Calculated properties

beta-magnesium silicide, neutral magnesium-on-silicon antisite defect, cell size N_atoms = 48 | DFT (PBEsol) (remark: doubtful: the moment doesn't fit the electron count, so bands are partly filled on this k-mesh) | net spin moment of the cell: 1.024 μB | largest spin moment on one atom: 0.038 μB
(110)-oriented AgHS surface [Ama2], t_film = 8.6 Å | HSE12s | ionization energy: 6.21 eV
AlPt2 [Pnma] | mBEEF (remark: doubtful: it includes the strain energy of another functional's geometry) | energy of formation: -0.98 eV/atom; vs experiment: AlPt2 (Pmma): formation enthalpy -264 kJ/mol, or -0.9121 eV/atom (quoted from the de Boer 1988 and Pretorius 1991 compilations)
CuGa2Rh4Zn [P4/mmm], tin dopant on a gallium site (site 2 of 2), on 1 of 8 sublattice sites | DFT (r2SCAN) | substitution energy: 0.36 eV
Co6IrTi [P4/mmm], nickel dopant on an iridium site, on 1 of 4 sublattice sites | DFT (r2SCAN) (remark: doubtful) | substitution energy: -0.11 eV
Ag2AsBi5Si4 [P1] | DFT (r2SCAN) | mean distance from Bi to its 4 nearest neighbours: 2.756 Å
TaSn2PtSe8 [P3m1], P substituting for Se (site 5 of 8), 1 in 32 | mBEEF | density of states within about 0.4 eV of the Fermi level: 0.242 states/eV per atom
AuCa3Pd8 [Cm], neutral palladium-site vacancy (site 1 of 4), 36-atom supercell, referenced to the pure elements | DFT (r2SCAN) | defect formation energy: 1.24 eV
Rh2SnY [P4/mmm], neutral rhodium-on-yttrium antisite defect, 32-atom supercell, referenced to the pure elements | SG4 (remark: doubtful: it includes the strain energy of another functional's geometry) | defect formation energy: 2.86 eV
Ca2O3Zn [Cmc21] | DFT-LDA | mean electron mass: 0.41 m_e
MgNaO2Rb, (001) surface slab, about 9 Å thick, orientation given in the ordered crystal's axes, with potassium in place of the outermost rubidium | DFT-LDA | calculated band gap: 1.66 eV
Ge4SiSn [Pm], indium dopant on a tin site (next to 3 Ge and 1 Si), on 1 of 4 sublattice sites | DFT (PBEsol) | substitution energy: 0.34 eV
Ge2MnSc2 [P4/mbm] | HISS (remark: not the ground state) | density of states within about 0.2 eV of the Fermi level: 0.346 states/eV per atom | spin polarisation near the Fermi level: -12.53 % | largest spin moment on one atom: 4.375 μB
(100)-oriented In7Pd2Sc surface [I4/mmm], t_film = 4.5 Å | hybrid DFT (HSE06) | density of states within about 0.2 eV of the Fermi level: 0.550 states/eV per atom
(100)-oriented HfPd4Pt3 surface [Immm], t_film = 9.8 Å | DFT-LDA | work function: 5.09 eV
hafnium disulfide [I41/amd], antimony dopant on a sulfur site, on 1 of 16 sublattice sites | DFT (r2SCAN) (remark: doubtful: it includes the strain energy of another functional's geometry) | substitution energy: 3.66 eV
(010)-oriented AuCaSr2 surface [Pnma], t_film = 10.3 Å | HSE12s | density of states within about 0.2 eV of the Fermi level: 0.796 states/eV per atom
Cl8KPbRb2Sn [P-1] | DFT (r2SCAN) | calculated band gap: 0.00 eV
AlCo2Si2 [P-3m1], indium dopant on an aluminum site, on 1 of 9 sublattice sites | optB88-vdW | density of states within about 0.4 eV of the Fermi level: 0.348 states/eV per atom
(010)-oriented MoTa5 surface [Cmmm], t_film = 6.9 Å | DFT (r2SCAN) | mean distance to the nearest neighbour: 2.772 Å | distance between the film's outermost nuclei: 4.604 Å | shortest distance between two atoms: 2.721 Å
(101)-oriented Al2SrTe4 surface [P4/nbm], t_film = 7.7 Å | hybrid DFT (HSE06) | calculated band gap: 2.50 eV
ordered Hf0.75Ti0.25S0.75Se1.25, isolated sheet | vdW-DF-cx | electron affinity: 5.48 eV
ordered Mg0.125Cd0.875S0.5Se0.5 [P1], indium dopant on a cadmium site (site 2 of 7), on 1 of 14 sublattice sites | DFT (r2SCAN) | lattice constant a: 4.256 Å | lattice constant b: 8.135 Å | lattice constant c: 13.15 Å | mean distance from the doped site to its 4 nearest neighbours: 2.622 Å | change in volume per atom: 1.084 %
IrTa3 [Pm-3n] | hybrid DFT (HSE06) | density of states within about 0.4 eV of the Fermi level: 0.323 states/eV per atom